Calculated properties

| Formula | Space group | Case | Method | Calculated bandgap [eV] | expt. |
|---|---|---|---|---|---|
| BaPbF4 | R-3m | on the lattice of SrPbF4 | PBE0@PBE | 6.7 | - |
| ZrSiC2 | P3m1 | +3% uniaxial strain along [1-100] | HSE06@PBE | 1.4 | - |
| Al1 Co1 Nb1 | Amm2, orthorhombic | +1% uniaxial deformation along [010] | r2SCAN meta-GGA | 0.0 | - |
| ordered Cd₀.₅Zn₀.₅Ge₂O₅ | Amm2, orthorhombic | constrained to the CdZnSn₄O₁₀ lattice | vdW-DF-cx | 0.0 | - |
| ordered In₀.₅Ga₀.₂₅Al₀.₂₅P | Cm, monoclinic | -1% (001) biaxial strain | HSEsol | 2.0 | unstrained In0.5Ga0.25Al0.25P (alloy, F-43m): band gap 2.25 eV (disordered alloy, at direct-indirect crossover composition) |
| K1 O6 Sc1 Ti2 | Amm2, orthorhombic | - | HSE06+D3(BJ) | 4.0 | - |
| ordered Sc₀.₅In₀.₅N | P3m1, trigonal | +1.2% (0001) biaxial strain | SCAN | 1.6 | - |
| Ge1 O3 Zn1 | C2/c, monoclinic | - | HSE06 hybrid DFT | 3.9 | - |
| ordered In₀.₅Ga₀.₅As₀.₅Sb₀.₅ | Pmm2, orthorhombic | - | PBEsol+D3(BJ) | 0.0 | - |
| wurtzite CdSe | P6₃mc, hexagonal | initial space group Cmc21 | HSE06@PBE | 1.4 | band gap 1.74 eV (hexagonal) |
| Bi2S3 | - | sheet, +2% biaxial strain in its plane | PBEsol+D3(BJ) | 1.3 | - |
| ordered BaZr₀.₅Ti₀.₅O₃ | Fm3̄m, cubic | - | LAK | 2.9 | BaZr0.5Ti0.5O3 (alloy, Pm-3m): band gap 3.3 eV (diffuse reflectance) |
| Au1 Co1 Cu2 Sn4 | P3m1, trigonal | at 1.5 GPa | DFT-LDA | 0.0 | - |
| cubic CsI | - | -2.4% (110) biaxial strain | GGA-PBE | 3.7 | unstrained CsI (Pm-3m): band gap 6.2 eV |
| InAlP2 | Cm | - | GW (G0W0@PBE) | 2.3 | In0.5Al0.5P (zincblende random alloy, F-43m): smallest direct gap 2.6 eV (film, low-temperature optical absorption) |
| ordered In₀.₅Ga₀.₅As | P3m1, trigonal | - | r²SCAN0 | 1.0 | In0.5Ga0.5As (alloy, F-43m): band gap 0.75 eV |